Computed values

[rSCAN] Be₃Cd₂Zn₂Te₇ in R3m, #160: calculated widest gap in the density of states around E_F = 1.746 eV, calculated HOMO-LUMO gap = 1.746 eV
[MACE-MPA-0 (machine-learned potential)] thortveitite-type cadmium pyrovanadate: V/N = 15.0 Å³ per atom; vs experiment: Cd2V2O7 (P-1): volume 12.79 Å³/atom (296 K, diffraction)
[GGA-PBEsol] (100)-oriented Al₃PSb₂ surface in Imm2, #44, 6.3 Å film: average nearest-neighbor distance ⟨d_NN⟩ = 2.459 angstrom, film thickness measured between the outermost atomic centers = 4.834 angstrom, smallest interatomic separation = 2.325 angstrom
[vdW-DF] Zr₂SnMoTe₈ in P2/m, #10 (remark: not the ground state; doubtful: it includes the strain energy of another functional's geometry): mixing energy relative to ZrMoTe₄ and ZrSnTe₄ in the P21/m structure = 19.44 meV/atom
[r²SCAN] In₄GaAlSb₆ in Pm, #6, neutral V_Sb (next to 1 Al, 1 Ga and 2 In), 24-atom cell, from the pure elements: formation energy = 2.80 eV
[PET-MAD-S 1.6 (machine-learned potential)] Y₃Th in Pm3̄m, #221: bulk modulus B_0 = 35 GPa
[GGA-PBEsol] (112̄0)-oriented ordered Sc₀.₅Al₀.₅N surface in R3̄m, #166, 7.6 Å film: average nearest-neighbor distance ⟨d_NN⟩ = 2.034 angstrom, film thickness measured between the outermost atomic centers = 6.218 angstrom, smallest interatomic separation = 1.933 angstrom
[rev-vdW-DF2] TiMoTe4 in P-6m2, Sb substituting for Te (next to 3 Mo), 25% Sb: cell parameter a = 3.618 angstrom, lattice constant c = 13.64 angstrom, average of the 3 shortest interatomic distances from the doping site = 2.774 angstrom, ΔV/V (per-atom volumes) = -2.172 %
[PBE+rVV10L] BiSbTe3 in R3m, sheet, 1 layer: energy of cleavage = 0.32 J m⁻²
[GGA-PBE] (010)-oriented ordered Hf₀.₅Ti₀.₅O₂ surface in P2₁/m, #11, 7.7 Å film: ionisation energy = 7.42 eV
[PET-OMat-S+D3(BJ) (machine-learned potential)] ordered Ba₁.₅Sr₀.₅S₃ in Imm2, #44: V/N = 27.4 Å³ per atom
[HSE06@PBE] (112̄0)-oriented NaYAsBr surface in R3m, #160, 8.2 Å film: calculated smallest valence-to-conduction band gap at the same k-point = 2.357 eV
[HSE] (100)-oriented SnSi₂Ge₃ surface in I4̄m2, #119, 4.0 Å film, hydrogen-capped: conduction band minimum below the vacuum level = 2.90 eV
[GGA-PBE] FeNi3S4, sheet: magnetic moment = 0.08 μB per atom
[LDA] MnIn₂TiO₆ in P6̄m2, #187, Pb_In, 1 in 6: cell parameter a = 3.345 angstrom, lattice constant c = 11.99 angstrom, average of the 6 shortest interatomic distances from the doping site = 2.490 angstrom, ΔV/V (per-atom volumes) = 2.200 %
[GGA-PBEsol] Ru3Cu in P-6m2: DOS within ~0.2 eV of E_F = 0.751 states/eV per atom, mean Fermi velocity ⟨v_F⟩ = 4.992 10⁵ m/s